Formula & Space group & Method & V/N [Å³/atom] & expt. \\
\hline
HfScSn & No. 129 & r2SCAN meta-GGA & 23.3 & - \\
AsK2S3 & No. 12 & r2SCAN meta-GGA & 30.9 & - \\
CdHg2MgS4 & No. 121 & r2SCAN meta-GGA & 25.0 & - \\
CuPO4 & C2/c & r2SCAN+U & 12.4 & - \\
orthorhombic CaTiO3 & Pnma & r2SCAN+rVV10 & 11.1 & volume = 11.18 Å³/atom (298 K, diffraction) \\
Ga4O11Sc4 & No. 1 & r2SCAN+rVV10 & 10.4 & - \\
CI2Lu2 & No. 166 & r2SCAN+D4 & 25.6 & - \\
cubic NZr & - & r2SCAN meta-GGA & 12.1 & volume = 11.99 Å³/atom (diffraction) \\
rhombohedral AgSbTe2 & - & r2SCAN+rVV10 & 27.8 & AgSbTe2 (P4/mmm): volume = 27.91 Å³/atom (293 K, diffraction) \\
Cd2GeTe4 & No. 82 & r2SCAN+rVV10 & 32.8 & - \\
Ba3CeSe7 & Imm2 & r2SCAN+rVV10 & 30.9 & - \\
Cs2LiNbS4 & No. 70 & r2SCAN+rVV10 & 31.6 & Cs2LiNbS4 (P-1): volume = 30.37 Å³/atom (diffraction) \\
AlCu2Ti & No. 225 & revTPSS & 13.2 & volume = 13.66 Å³/atom (diffraction) \\
MnNd4Ni3O12 & No. 2 & r2SCAN+U & 11.3 & - \\
FeNbTe3 & P21/m & r2SCAN meta-GGA & 28.3 & - \\
AgNi2Si4 & No. 166 & r2SCAN meta-GGA & 14.2 & - \\